Calculated properties

## monoclinic FeTi$_2$Te$_4$ [No. 12]
r2SCAN+rVV10 results
average volume per atom: 21.9 Å³ per atom

## hexagonal Ba$_2$PdNiSb$_2$ [No. 187]
r²SCAN results
average volume per atom: 29.3 Å³ per atom

## tetragonal NbAgGe$_2$ [No. 129]
PET-MAD-S 1.6 (machine-learned potential) results
average volume per atom: 16.8 Å³ per atom

## Ti5Pb3 [P63/mcm], -1.2% uniaxial strain along [0001]
PET-OMat-S (machine-learned potential) results
average volume per atom: 20.1 Å³ per atom

## rhombohedral Pt$_5$Cu$_3$ [No. 166]
PBEsol results
average volume per atom: 13.8 Å³ per atom

## tetragonal ordered RhIn$_{0.2}$Al$_{0.8}$ [No. 123]
PBEsol results
average volume per atom: 13.8 Å³ per atom

## inverse perovskite Sc$_3$InN, ε_[001] = +1%, uniaxial
MACE-MPA-0 (machine-learned potential) results
average volume per atom: 18.0 Å³ per atom
measured: unstrained Sc3InN (Pm-3m): volume = 17.60 Å³/atom (diffraction)

## orthorhombic Mg$_2$AuInS$_4$ [No. 38]
PET-OMAD-S (machine-learned potential) results
average volume per atom: 23.0 Å³ per atom

## orthorhombic CaCu$_3$O$_4$ [No. 65], ε_[010] = -1%, uniaxial
PBEsol results
remark: doubtful
average volume per atom: 11.8 Å³ per atom

## BaCu4Se3 [Cmcm]
PBEsol results
average volume per atom: 19.4 Å³ per atom

## tetragonal SrCu$_2$O$_2$ [No. 141], under biaxial strain of -1% in the (001) plane
r²SCAN results
average volume per atom: 14.5 Å³ per atom

## tetragonal Mn$_3$Pt$_{12}$Cu [No. 123]
SevenNet-0 (machine-learned potential) results
average volume per atom: 15.2 Å³ per atom